According to r2SCAN+SOC, YScRuAg intermetallic (P4mm) has a density of states within about 0.2 eV of the Fermi energy of 0.547 states/eV per atom and a ⟨v_F⟩ of 4.743 10⁵ m/s. According to DFT-PBEsol, CsSnAlF6 (P1) has an effective mass of electrons of 0.97 mₑ. At the vdW-DF-cx level, MgZrNi2 (Amm2) shows a volume per atom of 15.7 A^3/atom. At the DFT-r2SCAN level, ZrIn2Ga (I4/mmm) shows a heat of formation of -0.40 eV atom⁻¹. According to DFT-r2SCAN, MoPt2Ni intermetallic (P4/mmm) has a heat of formation of -0.22 eV atom⁻¹. At the DFT-PBEsol level, magnesium cadmium zinc selenide (Mg3Cd2ZnSe6) (P3m1) shows a stiffness matrix element C13 of 36.29 GPa, a stiffness matrix element C33 of 82.52 GPa, a stiffness matrix element C44 of 13.80 GPa, a VRH Poisson's ratio of 0.359, a longitudinal sound velocity v_l (polycrystalline) of 4.032 km s⁻¹ and an isotropic aggregate V_S of 1.893 km s⁻¹. At the DD-RSH-CAM level, Al3BP3As (Pmm2) (-0.75% biaxial strain parallel to (001)) shows a calculated E_gap of 1.41 eV. According to DFT-HSE06, TiNb2Mo3 intermetallic (Cmm2) (+3.6% biaxial strain in (100), no Poisson relaxation) has a calculated E_gap of 0.00 eV. At the r2SCAN+SOC level, Ca2AgZn3 intermetallic (R-3m) shows a volume per atom of 20.1 A^3/atom. According to DFT-PBEsol, wolframite-type nickel molybdate (-3% biaxial strain parallel to (001)) (remark: not the ground state) has a largest local spin magnetic moment μ_spin of 1.414 Bohr magnetons, a total energy per atom referenced to zero strain of 16.76 meV atom⁻¹ and a ⟨σ_∥⟩ (tension positive) of -9.023 GPa. In the lab, unstrained NiMoO4 (C2/m) shows an ordered moment of 1.62 μB (for Ni, 1.5 K, neutron powder diffraction). According to rev-vdW-DF2, Hg2SnPbS2 (Pm) has an alloy formation enthalpy from the P3m1 parent compounds HgSnS and HgPbS of -3.472 meV atom⁻¹. At the DFT-r2SCAN level, Sc8CoIr (P-1) shows a calculated E_gap of 0.00 eV. According to PBEsol+SOC, CeAg2Ga intermetallic (Fm-3m) has a density of states within about 0.2 eV of the Fermi energy of 1.746 states/eV per atom, a largest local spin magnetic moment μ_spin of 0.458 Bohr magnetons and a largest magnitude of the atomic orbital moment μ_L of 0.430 Bohr magnetons. At the DFT-PBEsol level, Li2AcAlSe3S (Cm) shows a minimum optical phonon frequency ω_min at the Γ point (imaginary modes negative) of 74.89 cm-1, a mean electronic dielectric constant ε_∞ of 6.337 and an orientationally averaged refractive index in the long-wavelength limit of 2.517. At the DFT-r2SCAN level, MnTiNbAu (Cmm2) shows a calculated E_gap of 0.00 eV. At the DFT-r2SCAN level, VRuCo2 intermetallic (P4/mmm) shows a density of states within about 0.2 eV of the Fermi energy of 0.912 states/eV per atom, a ⟨v_F⟩ of 3.398 10⁵ m/s, a Voigt–Reuss–Hill shear modulus of 150.1 GPa, a Young's modulus (Voigt–Reuss–Hill average) of 382.5 GPa, a stiffness matrix element C11 of 397.3 GPa and a stiffness matrix element C12 of 245.9 GPa.